Calculated properties

formula  space group  case  functional  remark  cell volume per atom [Å³/atom]  lab value
Zn4Sn2SiGeN8  P1  -2% biaxial strain in the (001) plane  PBE  -  12.2  -
Sc2NbSbO8  #8  -  MACE-MPA-0 (machine-learned potential)  -  14.1  -
LaPbAlTiO6  P42/mmc  -3% biaxial strain in the (001) plane  PET-MAD-S 1.6 (machine-learned potential)  -  11.1  -
YScAuGa  F-43m  -  PBEsol  -  20.7  -
B8 BaO  -  -1% (0001) biaxial strain  MACE-MPA-0 (machine-learned potential)  -  21.3  -
MnCoTi2O6  #146  -  rigid-ion Morse (force field)  not the ground state  10.9  -
WMoS2Se2  #164  [1-100] axis strained uniaxially by -1%  PET-MAD-S 1.6+D3(BJ) (machine-learned potential)  -  19.1  -
Sr2AlTaTe6  #12  -  MACE-MPA-0 (machine-learned potential)  -  31.9  -
B6P  #166  at 1.5 GPa  AM05  -  8.6  -
L21 TiCo2Mn  -  -  PET-OMat-S (machine-learned potential)  -  12.5  -
KNbO3  Pm-3m  +2% biaxial strain in the (001) plane  PBEsol  -  13.0  unstrained KNbO3 (P4mm): volume = 12.98 Å³/atom (diffraction)
Ti2CGe MAX phase  -  -  r2SCAN  -  13.3  -